Computed values

## orthorhombic ZrZnKF7 (Cmcm, orthorhombic)
a hybrid's calculation of manganese's light (HSE06 ΔSCF on r2SCAN+U's structure, scaled to measurement) results
energy of Mn²⁺'s emission: 2.28 eV

## triclinic SnTiHf9O21 (P-1, triclinic)
DFT (r2SCAN) results
calculated band gap: 1.97 eV

## rhombohedral Ba3Si2Te6 (01-15) surface (R-3c, rhombohedral)
DFT (r2SCAN) results
surface energy: 0.30 J/m2

## tetragonal FeAs2O4 (P4_2/mbc, tetragonal)
r2SCAN+U+rVV10 results
shear modulus: 25 GPa
Young's modulus: 66 GPa

## Li2Ga2TiGeO8 (P2221)
DFT (r2SCAN) results
magnetic moment: 0.00 μB/atom

## cubic Lu2Sr3Si3O12 (Ia-3d, cubic)
hybrid DFT (HSE06) results
volume: 13.0 Å³/atom

## rhombohedral ABBF (NH4Be2(BO3)F2) (R3, rhombohedral)
r2SCAN+rVV10 results
density: 2.06 g/cm³
energy above competing phases: -14 meV/atom
cohesive energy: 5.03 eV/atom

## monoclinic ordered W0.5Mo0.5O3 (10-1) surface (P2_1, monoclinic)
DFT (r2SCAN) results
surface energy: 1.18 J/m2

## rhombohedral AgIn5Hf2B8O24 (R-3, rhombohedral)
DFT (r2SCAN) results
formation energy: -2.47 eV/atom

## cubic CoLaGe (P2_13, cubic)
DFT (r2SCAN) results
density: 7.26 g/cm³
energy above competing phases: 105 meV/atom
cohesive energy: 4.71 eV/atom
states at Fermi level: 0.40 per eV per atom

## infinite-layer FeSrO2
r2SCAN+U results
density: 5.25 g/cm³
energy above competing phases: 26 meV/atom

## MnTiO4 (P21/c)
DFT (r2SCAN) results
reflectance at 58.4 nm by TDDFT: 10.6 %
reflectance at 30.4 nm by TDDFT: 0.88 %
depth of absorption at 58.4 nm by TDDFT: 6.6 nm
depth of absorption at 30.4 nm by TDDFT: 14.0 nm

## hexagonal Pb3Zr5O (0001) surface (P6_3/mcm, hexagonal)
DFT (PBEsol) results
surface energy: 1.28 J/m2

## monoclinic Zn7Hg7GdLiSe8S8 (Cm, monoclinic)
r2SCAN+rVV10 results
remark: the magnetic order is undecided
largest atomic moment: 6.96 μB
magnetisation: 0.11 T
lead of parallel spins over the best other order: 0.0 meV per magnetic atom

## orthorhombic Au3CuTi4 (Pmm2, orthorhombic)
DFT (LDA) results
bulk modulus: 170 GPa

## hexagonal Mo2Sc3Si3 (P6_3/mcm, hexagonal)
DFT (r2SCAN) results
shear modulus: 95 GPa
Young's modulus: 235 GPa

## hexagonal Th3Sb2F6 (P-62m, hexagonal)
DD-RSH-CAM with spin-orbit coupling results
calculated excess of the least direct gap over the band gap by DD-RSH-CAM: 0.00 eV

## monoclinic Cd8Hg23GdPS31 (Cm, monoclinic)
r2SCAN+rVV10 results
remark: the magnetic order is undecided
magnetic moment: 0.11 μB/atom

## monoclinic GaInZn2As2Te2 (Pm, monoclinic)
G0W0 with spin-orbit coupling results
calculated band gap: 1.24 eV

## tetragonal ordered Co3Ge0.5Si0.5 (I4_1/amd, tetragonal)
DFT (r2SCAN) results
magnetic moment: 1.10 μB/atom

## tetragonal MgSrSi2S6 (I4/mcm, tetragonal)
r2SCAN+rVV10 results
shear modulus: 21 GPa
Young's modulus: 53 GPa

## rhombohedral Ni7Na2O14 (R-3, rhombohedral)
r2SCAN+U results
shear modulus: 35 GPa
Young's modulus: 91 GPa

## orthorhombic InRu2Sm3 (010) surface (Cmcm, orthorhombic)
RPBE results
adsorption energy of N by RPBE: -0.66 eV

## tetragonal BiHgSr2 (111) surface (P4/mmm, tetragonal)
r2SCAN+rVV10 results
surface energy: 0.65 J/m2